DFT results

With r2SCAN, we obtain for NaCaBiN₂ in Pmmm a volume of 23.8 Å³ per atom.
Calculations on Mg2AuIn in P4/mmm with r2SCAN yield a volume of 20.2 Å³ per atom.
With HSE06, we obtain for Tl₂Sr₂Pb₂Mg₃Ge₄Se₁₆ in I4̄2d a volume of 28.2 Å³ per atom.
Calculations on Tl₂RuO₄ in Pnma with r2SCAN yield a volume of 19.2 Å³ per atom.
Calculations on TlIn₅P₆ in P31m with r2SCAN+rVV10 yield a volume of 25.8 Å³ per atom.
With r2SCAN+rVV10, we obtain for BaSb₂F₁₂ in P1̄ a volume of 13.9 Å³ per atom.
With PBEsol, we obtain for Bi4Ta6Nb12O13 in P4/mmm a volume of 15.4 Å³ per atom.
Calculations on Fe₃CoSi₄ in P1 with r2SCAN yield a volume of 10.8 Å³ per atom.
With PBEsol, we obtain for Li₂BaSiS₄ in I4̄2m a volume of 21.2 Å³ per atom.
With r2SCAN, we obtain for KNa₅(O₂)₃ in Amm2 a volume of 13.1 Å³ per atom.
With HSE06, we obtain for Cu₂ZnGeTeS₃ in Cm a volume of 20.8 Å³ per atom.
Calculations on V₅WSi₂ in Pmn2₁ with r2SCAN yield a volume of 13.1 Å³ per atom.
With r2SCAN+U, we obtain for TiV₂O₇ in C2/c a volume of 18.1 Å³ per atom.
With r2SCAN, we obtain for Li₂Zr₃N₄ in R3̄m a volume of 10.8 Å³ per atom.
Calculations on LiZr₃N₄ in Pm3̄m with r2SCAN yield a volume of 11.5 Å³ per atom.
With r2SCAN, we obtain for Mg₂ZrAlB₈ in P6/mmm a volume of 9.5 Å³ per atom.
With PBEsol, we obtain for BaFeN₃ in Cmcm a volume of 16.6 Å³ per atom.
Calculations on BeSiAs₂ in P4̄2c with r2SCAN yield a volume of 18.9 Å³ per atom.
Experiment gives MnV2O6 (C2/m) a volume of 11.39 Å³/atom (diffraction). Calculations on MnV₂O₆ in C2/m with r2SCAN+U yield a volume of 13.1 Å³ per atom.
With HSE06, we obtain for SrCu₂O₄ in Cmmm a volume of 14.1 Å³ per atom.
With vdW-DF-cx, we obtain for LuSe₂ in P2₁/c a volume of 21.5 Å³ per atom.
With r2SCAN, we obtain for Ti₃MoC₃ in Cmcm a volume of 11.2 Å³ per atom.
In the lab, Ca2AuN (Cmcm) shows a volume of 19.89 Å³/atom (diffraction). With r2SCAN, we obtain for Ca₂AuN in Cmcm a volume of 19.6 Å³ per atom.
Calculations on Ca₂Mg₃ZnP₄ in P3̄m1 with r2SCANh yield a volume of 20.9 Å³ per atom.